Simulation summary

| crystal | space group | system | method | result | measured |
|---|---|---|---|---|---|
| Ba5SSeTe3 | Cm | - | PBEsol | computed smallest direct gap 1.783 eV | - |
| S2SnSr | P2_1/m | - | HSE06 | computed smallest direct gap 0.927 eV | - |
| BeSe2Zn | P-4m2 | +1% uniaxial strain along [001] | HSE06 | computed smallest direct gap 3.478 eV | - |
| RbS2Y | P-3m1 | - | sX-LDA | computed smallest direct gap 3.235 eV | - |
| F6Tl2Zr | P-3m1 | +3% biaxial strain in the (0001) plane | HSE06 | computed smallest direct gap 6.366 eV | - |
| CaCdK2P2 | P-4m2 | - | HSEsol | computed smallest direct gap 1.668 eV | - |
| Hg3S2Se | C2/c | on the lattice of Pb3S2Se | r2SCANh | computed smallest direct gap 0.916 eV | - |
| HfS3 | P21/m | -4.5% uniaxial strain along [010], other dimensions held | LDA | computed smallest direct gap 0.572 eV | HfS3 (monoclinic ZrSe3-type, P21/m): smallest direct gap 2.3 eV (nanostructure, UV-vis-NIR absorption) |
| SbScSnTe4 | R3m | +2% uniaxial strain along [0001] | HSE06 | computed smallest direct gap 0.744 eV | - |
| AsFO | Pna2_1 | +2% uniaxial strain along [001] | GLLB-SC | computed smallest direct gap 6.723 eV | - |
| Se2TeZn3 | Imm2 | +3% biaxial strain in the (001) plane | LC-ωPBE | computed smallest direct gap 6.435 eV | - |
| AgAlMg2Te4 | I-42m | - | HSE06 | computed smallest direct gap 2.620 eV | - |
| PbS | P2_1/m | at 6 GPa | PBEsol | computed smallest direct gap 0.574 eV | PbS (rocksalt, Fm-3m) at ambient pressure: smallest direct gap 0.41 eV (300 K, direct) |
| F4Fr2H2KSb | I4/mmm | - | DD-r2SCANH+SOC | computed smallest direct gap 4.255 eV | - |
| BaSrLa4Cd2O10 | I422 | - | r2SCAN+D3(BJ)-ATM | computed smallest direct gap 3.404 eV | - |
| cinnabar-type HgSe | P3_221 | +1.5% biaxial strain in the (11-20) plane | HSE06+D3(BJ) | computed smallest direct gap 1.362 eV; energy relative to the unstrained cell 2.269 meV/atom; mean in-plane stress, positive in tension 0.928 GPa | unstrained HgSe (F-43m): band gap 0.0 eV (zero-gap material) |